compound, space group, functional, remark, max. atomic spin moment ms [μ_B], expt.
triclinic CuWO4, P-1, SCAN+rVV10, not the ground state, 0.711, ordered moment 0.67 μB (for Cu)